First-principles data

Task: estimate the HSE06 hybrid DFT result for Pt2InZn (Pmmm).
Answer: volume 15.9 Å³/atom

Q: What does r2SCAN meta-GGA give for PdCu2Al (F-43m)?
A: The volume is 12.9 Å³/atom.

Q: What does MACE-MPA-0 (machine-learned potential) give for ordered AlAs0.5Sb0.5 (R3m) (under uniaxial strain of +1% in the [0001] direction)?
A: The volume is 26.5 Å³/atom.

Task: estimate the DFT (PBEsol) result for sodium bismuth disulfide (NaBiS2) (R-3m).
Answer: volume 23.5 Å³/atom

Q: What does r2SCAN+D3(BJ)-ATM give for Cd3SeTe2 (I-4m2)?
A: The volume is 32.6 Å³/atom.

Q: What does r2SCAN meta-GGA give for BaLi4As2 (R-3m)?
A: The volume is 20.7 Å³/atom.

Task: estimate the GFN1-xTB (tight binding) result for NbMo3S2Se6 (P3m1) (remark: doubtful: it relaxed to a cell whose proportions differ from the given one's by over 8%).
Answer: volume 18.8 Å³/atom

Q: What does DFT (PBEsol) give for RbLiS (P-6m2)?
A: The volume is 24.3 Å³/atom.
When RbLiS (P4/nmm) is measured, the volume is 23.67 Å³/atom (diffraction).